tetragonal CrAl₈ [I4/mmm] was studied in r2SCAN, where its volume equals 15.6 Å³/atom.

tetragonal Ca₂Y₄AlGaO₂ [I4/mmm] was studied in mBEEF, where its volume equals 21.4 Å³/atom.

zinc-blende boron arsenide was studied in HSE06, where its volume equals 13.6 Å³/atom. In experiments on BAs (F-43m), the volume is 13.63 Å³/atom (diffraction).

Within PBEsol, La8AgCu2 [C2/m] is found to have a volume of 28.6 Å³/atom.